Calculated properties

Hf2Se (dihafnium selenide), (0001)-cut slab, ca. 12 Å thick, outermost hafnium exchanged for zirconium / r²SCAN+SOC / mean density of states in a window of roughly ±0.2 eV centred on EF 1.188 states/eV per atom
tetragonal intermetallic FeCo4Al3 (P4/mmm) / DFT (PBEsol) / length of lattice vector a 2.826 Å / lattice constant c 11.25 Å / density 6.885 g/cc / mean distance to the closest neighbouring atom 2.434 Å / min. internuclear distance 2.410 Å
tetragonal strontium platinum aluminum silicide SrPtAl2Si (I4mm), (1 0 0) surface, 12.6 Å thick film / SCAN+rVV10 / mean density of states in a window of roughly ±0.2 eV centred on EF 0.357 states/eV per atom
tetragonal LaIr2GeP (P4/nmm), (1 0 0) surface, 4.1 Å thick film / HISS+SOC / theoretical band gap 0.00 eV
perovskite LaZrNO2, phosphorus atom occupying a nitrogen lattice site, substitution level 1/8 / r2SCAN meta-GGA / length of lattice vector a 5.776 Å / unit-cell parameter b 8.720 Å / lattice constant c 5.744 Å / ⟨d⟩ from the doped site to its 4 NNs 2.675 Å / per-atom volume change ΔV/V0 2.717 %
Pd25Ge9 (P-3) / DFT-LDA / mean density of states in a window of roughly ±0.4 eV centred on EF 0.440 states/eV per atom
cubic intermetallic NbCoCuIn (F-43m), (1 1 0) surface, 4.3 Å thick film / r2SCAN meta-GGA / γ_surf 1.72 J/m^2
orthorhombic lanthanum palladium tin germanide La2Pd4Sn3Ge (C222) / r2SCAN meta-GGA / lattice constant c 10.49 Å
rhombohedral scandium nickel bromide Sc7NiBr12 (R-3) / DFT (PBEsol) (remark: doubtful: the moment doesn't fit the electron count, so bands are partly filled on this k-mesh) / theoretical largest energy gap near the Fermi level 0.205 eV / theoretical gap between the highest occupied and lowest unoccupied levels 0.000 eV
rhombohedral calcium rhodium arsenide Ca2Rh3As (R-3m) / r2SCAN meta-GGA / length of lattice vector a 5.524 Å / lattice constant c 11.92 Å
Zr3O (R-3c), Bi substituting for Zr, 1 in 24 / r2SCAN meta-GGA / mean density of states in a window of roughly ±0.4 eV centred on EF 0.597 states/eV per atom
Cs2TiF4Cl2 (C2/m), (010) surface, 10.3 Å film / r2SCAN meta-GGA / theoretical band gap 3.61 eV
YSc2Hf3C5N (P1) / DFT (PBEsol) / average volume per atom 12.6 Å3/atom
monoclinic intermetallic Pd5Sn (C2/m), (1 0 0) surface, 16.5 Å thick film / r2SCAN meta-GGA / workfunction 4.54 eV
hexagonal magnesium copper antimonide MgCuSb (P6_3mc), (10-10) surface, 7.5 Å thick film / r²SCAN+SOC (remark: doubtful: it includes the strain energy of another functional's geometry) / γ_surf 0.94 J/m^2
monoclinic In6N2AsPSb2 (Cm) / DFT (PBEsol) / enthalpy of formation 0.16 eV/atom
pyrochlore-type scandium disilicate / SevenNet-0 (machine-learned potential) / bulk elastic modulus 243 GPa
rhombohedral antimony (R-3m), substitutional cobalt, substitution level 1/32 / DFT-LDA (remark: doubtful) / substitutional energy 1.60 eV
cubic intermetallic MgZrCo2 (Fm-3m), neutral cobalt-on-zirconium antisite, 32-atom supercell / DFT (PBEsol) / mean density of states in a window of roughly ±0.4 eV centred on EF 0.713 states/eV per atom / degree of spin polarisation around EF -9.41 % / total magnetic moment per cell 4.95 μB / largest local spin magnetic moment μ_spin 1.905 μB
monoclinic Cd7HgS7Se (Cm), neutral cadmium vacancy (site 2 of 5), 32-site supercell, all Δμ = 0 relative to the elemental phases / OFR2 (remark: doubtful: it includes the strain energy of another functional's geometry) / energy of formation 4.06 eV
Ti4Pt2Si3Ge (Amm2) / r2SCAN meta-GGA / bulk elastic modulus 176 GPa
trigonal intermetallic Pt2Ag (P-3m1), (10-11) surface, 13.6 Å thick film / r2SCAN meta-GGA / mean distance to the closest neighbouring atom 2.720 Å / film thickness measured between the outermost atomic centers 12.25 Å / min. internuclear distance 2.660 Å
BaNi2V2O8 (R-3) / HSE06 hybrid DFT / theoretical largest energy gap near the Fermi level 4.294 eV / theoretical gap between the highest occupied and lowest unoccupied levels 4.294 eV / largest local spin magnetic moment μ_spin 1.731 μB [measured: ordered moment = 1.55 μB (for Ni, 8 K, neutron powder diffraction)]
rhombohedral intermetallic Cu7Al6 (R-3m), (10-11) surface, 12.4 Å thick film / r2SCAN meta-GGA / γ_surf 1.30 J/m^2
tetragonal yttrium tantalum niobium silicide Y2TaNbSi2 (P-4m2) / r²SCAN+SOC / mean density of states in a window of roughly ±0.4 eV centred on EF 0.728 states/eV per atom
trigonal magnesium lead sulfide Mg2PbS3 (P-3m1) / PBEsol+D3(BJ) / hole conductivity effective mass (directional harmonic mean) 0.393 mₑ
NbIr (P4/mmm), Li substituting for Nb, 1 in 16 / DFT (PBEsol) / mean density of states in a window of roughly ±0.4 eV centred on EF 0.836 states/eV per atom
triclinic NbS2F2 (P-1), neutral fluorine vacancy (site 1 of 2), 30-atom supercell / rVV10 / total magnetic moment per cell 1 μB / largest local spin magnetic moment μ_spin 0.313 μB
β-K2SO4-type barium orthosilicate, calcium atom occupying a barium lattice site (7-fold site), substitution level 1/8 / r2SCAN meta-GGA / length of lattice vector a 7.446 Å / unit-cell parameter b 5.748 Å / lattice constant c 10.16 Å / ⟨d⟩ from the doped site to its 7 NNs 2.577 Å / per-atom volume change ΔV/V0 -2.827 %
MgAgCl3 (P21/m), (110) surface, 13.1 Å film / BEEF-vdW / IP 7.03 eV
monoclinic SrZrO3 (strontium zirconate) (C2/c), (0 1 0) surface, 10.0 Å thick film / SevenNet-l3i5 (machine-learned potential) / γ_surf 1.03 J/m^2
orthorhombic CdHg4SeS3Te (C222) / PET-OMat-S (machine-learned potential) / highest zone-center phonon frequency of the computed cell 248.0 cm^-1 / formation energy referenced to the I-4m2 phases of CdHg4Se4Te and CdHg4S4Te 6.552 meV per atom